Ti3SnO8 (P2, no. 3) by r2SCANh -> computed minimum vertical band gap 3.858 eV
Sr4ZnCdSn4O2S12 (P-4) by hybrid DFT (HSE06) -> computed minimum vertical band gap 3.189 eV, Voigt–Reuss–Hill shear modulus 19.24 GPa, isotropic Young's modulus in the Voigt–Reuss–Hill (VRH) scheme 49.88 GPa, C11 69.68 GPa, C12 31.96 GPa, C13 22.12 GPa
CaZrO3 (Amm2, no. 38) by M05-2X -> computed minimum vertical band gap 8.623 eV, median optical transition energy 13.02 eV
Hg3GeO4 (P1, no. 1), under biaxial strain of -0.75% in the (100) plane by DFT-LDA -> computed minimum vertical band gap 2.157 eV
CsRbPdSi2 (P3m1, no. 156) by DFT (r2SCAN) -> computed minimum vertical band gap 0.610 eV
fcc Ar by LDA (VWN) -> computed minimum vertical band gap 8.118 eV; vs measured: band gap = 14.2 eV (exciton series limit in absorption and reflection)
Ag2CO3 (P21/m), +1.5% uniaxial strain along [100] by hybrid DFT (HSE06) -> computed minimum vertical band gap 2.681 eV
LiSr4TaNb2O12 (I4/mmm, no. 139) by DFT (r2SCAN) -> computed minimum vertical band gap 3.105 eV
ordered Hf0.2Ti0.8S2 (P-3m1, no. 164), under biaxial strain of +1.5% in the (0001) plane by r2SCAN+D3(BJ) -> computed minimum vertical band gap 0.549 eV
TeAsI (C2/m, no. 12) by sX-LDA -> computed minimum vertical band gap 1.096 eV, relative energy E_rel (reference: P3m1 structure) -0.65 meV/atom
Zr2PtS6 (P-31m, no. 162), under biaxial strain of -1% in the (0001) plane by M06-2X -> computed minimum vertical band gap 4.348 eV, median optical transition energy 7.881 eV
Lu2SSe2 (Immm, no. 71), uniaxial strain ε = +1% along [001] by hybrid DFT (HSE06) -> computed minimum vertical band gap 2.300 eV
PdSe5SF2 (P1) by hybrid DFT (HSE06) -> computed minimum vertical band gap 1.910 eV
P2TeS8 (C2/m, no. 12) by revPBE0+SOC -> computed minimum vertical band gap 2.363 eV
Ti2FePdSb2 (I-42d, no. 122) by hybrid DFT (HSE06) -> computed minimum vertical band gap 1.337 eV
LaTiNO2 (I212121, no. 24) by PBE0 -> computed minimum vertical band gap 3.040 eV
zinc-blende ZnS by DFT-LDA -> computed minimum vertical band gap 2.155 eV; vs measured: band gap = 3.6 eV (β, 0 K)
In2Ga3P4As (Cm, no. 8), under uniaxial strain of +2% in the [100] direction, other dimensions fixed by MS-PBEl -> computed minimum vertical band gap 0.934 eV
BaMgAg2V2O8 (P-3, no. 147), uniaxial strain ε = +1.6% along [0001] by PBE0 -> computed minimum vertical band gap 5.375 eV
Cs2Li2HfS4 (C222, no. 21) by r2SCANh -> computed minimum vertical band gap 4.514 eV
C17Fe5NiO16 (P-1, no. 2) by BEEF-vdW -> computed minimum vertical band gap 1.646 eV
Ag2HgSnSTe3 (Cm, no. 8) by hybrid DFT (HSE06) -> computed minimum vertical band gap 0.453 eV
ordered GeTe0.5S1.5 (C2, no. 5), uniaxial strain ε = -1% along [010] by DFT (r2SCAN) -> computed minimum vertical band gap 1.994 eV
CTe2 (P42/mnm, no. 136), under 1.5 GPa pressure by r2SCAN0 -> computed minimum vertical band gap 2.430 eV